Simulation summary

| formula | symmetry | system | measured | method | remark | result |
|---|---|---|---|---|---|---|
| tetragonal LiAgCdSnSe4 | I-4 | temperature: 300 | - | Boltzmann equation in r²SCAN | - | isotropic average of the lattice thermal conductivity tensor at 300 K (Boltzmann transport, r2SCAN meta-GGA) 1.48 W/m·K; lowest directional κ_L at 300 K (r2SCAN, phonon BTE) 1.12 W/m·K; max/min LTC anisotropy at 300 K (DFT-r2SCAN + BTE) 1.47; mean relative phonon linewidth at 300 K (r2SCAN) 3.6 %; relative coherence contribution to the lattice thermal conductivity at 300 K (BTE, r2SCAN) 6.00 % |
| tetragonal LiAlSe2 | P-4m2 | temperature: 300, grain: 20 | - | Boltzmann equation in r²SCAN+rVV10 | - | isotropic average of the lattice thermal conductivity tensor at 300 K (Boltzmann transport, r2SCAN meta-GGA) 21.77 W/m·K; lowest directional κ_L at 300 K (r2SCAN, phonon BTE) 9.37 W/m·K; max/min LTC anisotropy at 300 K (DFT-r2SCAN + BTE) 2.99; mean ratio of phonon line width to phonon frequency at 300 K (DFT-BTE, r2SCAN) 0.60 %; relative coherence contribution to the lattice thermal conductivity at 300 K (BTE, r2SCAN) 0.00 %; average lattice thermal conductivity at 300 K for a grain size of 20 nm (r2SCAN+rVV10) 5.2 W/m·K |
| hexagonal LaSbSiO6 | P6322 | temperature: 300 | - | Boltzmann equation in r²SCAN | - | isotropic average of the lattice thermal conductivity tensor at 300 K (Boltzmann transport, r2SCAN meta-GGA) 11.10 W/m·K; lowest directional κ_L at 300 K (r2SCAN, phonon BTE) 10.28 W/m·K; max/min LTC anisotropy at 300 K (DFT-r2SCAN + BTE) 1.12; mean ratio of phonon line width to phonon frequency at 300 K (DFT-BTE, r2SCAN) 0.93 %; relative coherence contribution to the lattice thermal conductivity at 300 K (BTE, r2SCAN) 2.19 % |
| orthorhombic BaMgHgSb2 | Pnma | temperature: 300 | - | Boltzmann equation in r²SCAN+rVV10 | - | isotropic average of the lattice thermal conductivity tensor at 300 K (Boltzmann transport, r2SCAN meta-GGA) 0.45 W/m·K; lowest directional κ_L at 300 K (r2SCAN, phonon BTE) 0.29 W/m·K; max/min LTC anisotropy at 300 K (DFT-r2SCAN + BTE) 2.35; mean ratio of phonon line width to phonon frequency at 300 K (DFT-BTE, r2SCAN) 5.68 %; relative coherence contribution to the lattice thermal conductivity at 300 K (BTE, r2SCAN) 25.69 % |
| β-Y2Si2O7 | - | temperature: 300 | thermal conductivity = 5.4 W/(m K) (295 K) | Boltzmann equation in r²SCAN | - | isotropic average of the lattice thermal conductivity tensor at 300 K (Boltzmann transport, r2SCAN meta-GGA) 8.83 W/m·K; lowest directional κ_L at 300 K (r2SCAN, phonon BTE) 6.38 W/m·K; max/min LTC anisotropy at 300 K (DFT-r2SCAN + BTE) 1.77; mean ratio of phonon line width to phonon frequency at 300 K (DFT-BTE, r2SCAN) 1.67 %; relative coherence contribution to the lattice thermal conductivity at 300 K (BTE, r2SCAN) 3.18 % |
| trigonal Sb2Te2Se | P-3m1 | temperature: 300 | - | Boltzmann equation in r²SCAN+rVV10 | - | isotropic average of the lattice thermal conductivity tensor at 300 K (Boltzmann transport, r2SCAN meta-GGA) 2.03 W/m·K; lowest directional κ_L at 300 K (r2SCAN, phonon BTE) 0.63 W/m·K; r2SCAN+rVV10 anisotropy ratio (max/min) of the lattice thermal conductivity at 300 K 4.3; mean relative phonon linewidth at 300 K (dispersion-corrected r2SCAN) 3.4 %; relative coherence contribution to the lattice thermal conductivity at 300 K (BTE, r2SCAN) 7.24 % |
| TlInS2-III | P63/mmc | temperature: 300 | - | Boltzmann equation in r²SCAN | - | isotropic average of the lattice thermal conductivity tensor at 300 K (Boltzmann transport, r2SCAN meta-GGA) 1.25 W/m·K; lowest directional κ_L at 300 K (r2SCAN, phonon BTE) 0.93 W/m·K; max/min LTC anisotropy at 300 K (DFT-r2SCAN + BTE) 1.53; mean ratio of phonon line width to phonon frequency at 300 K (DFT-BTE, r2SCAN) 6.82 %; relative coherence contribution to the lattice thermal conductivity at 300 K (BTE, r2SCAN) 12.43 % |
| monoclinic PtGeIrAsS2 | Pc | temperature: 300, grain: 20 | - | Boltzmann equation in r²SCAN+rVV10 | - | isotropic average of the lattice thermal conductivity tensor at 300 K (Boltzmann transport, r2SCAN meta-GGA) 27.20 W/m·K; lowest directional κ_L at 300 K (r2SCAN, phonon BTE) 25.64 W/m·K; max/min LTC anisotropy at 300 K (DFT-r2SCAN + BTE) 1.13; mean ratio of phonon line width to phonon frequency at 300 K (DFT-BTE, r2SCAN) 0.24 %; relative coherence contribution to the lattice thermal conductivity at 300 K (BTE, r2SCAN) 0.18 %; average lattice thermal conductivity at 300 K for a grain size of 20 nm (r2SCAN+rVV10) 4.23 W/m·K |
| RhTaO4 | I41md | temperature: 300 | - | Boltzmann equation in r²SCAN | - | isotropic average of the lattice thermal conductivity tensor at 300 K (Boltzmann transport, r2SCAN meta-GGA) 15.19 W/m·K; lowest directional κ_L at 300 K (r2SCAN, phonon BTE) 15.04 W/m·K; max/min LTC anisotropy at 300 K (DFT-r2SCAN + BTE) 1.03; mean ratio of phonon line width to phonon frequency at 300 K (DFT-BTE, r2SCAN) 1.01 %; relative coherence contribution to the lattice thermal conductivity at 300 K (BTE, r2SCAN) 2.48 % |
| hexagonal TmHS | P-6m2 | temperature: 300 | - | Boltzmann equation in r²SCAN | - | isotropic average of the lattice thermal conductivity tensor at 300 K (Boltzmann transport, r2SCAN meta-GGA) 24.34 W/m·K; r2SCAN phonon thermal conductivity κ_ph in the direction of poorest heat conduction at 300 K 22.4 W/m·K; max/min LTC anisotropy at 300 K (DFT-r2SCAN + BTE) 1.13; mean ratio of phonon line width to phonon frequency at 300 K (DFT-BTE, r2SCAN) 0.45 %; relative coherence contribution to the lattice thermal conductivity at 300 K (BTE, r2SCAN) 0.07 % |
| orthorhombic V2SiSe4 | Pnma | temperature: 300 | - | Boltzmann equation in r²SCAN | without scattering by spins | isotropic average of the lattice thermal conductivity tensor at 300 K (Boltzmann transport, r2SCAN meta-GGA) 7.60 W/m·K; lowest directional κ_L at 300 K (r2SCAN, phonon BTE) 5.88 W/m·K; max/min LTC anisotropy at 300 K (DFT-r2SCAN + BTE) 1.66 |
| monoclinic AgGaTeS | Cc | temperature: 300 | - | Boltzmann equation in r²SCAN | - | isotropic average of the lattice thermal conductivity tensor at 300 K (Boltzmann transport, r2SCAN meta-GGA) 1.06 W/m·K; lowest directional κ_L at 300 K (r2SCAN, phonon BTE) 0.93 W/m·K; max/min LTC anisotropy at 300 K (DFT-r2SCAN + BTE) 1.39; mean ratio of phonon line width to phonon frequency at 300 K (DFT-BTE, r2SCAN) 3.58 %; relative coherence contribution to the lattice thermal conductivity at 300 K (BTE, r2SCAN) 8.05 % |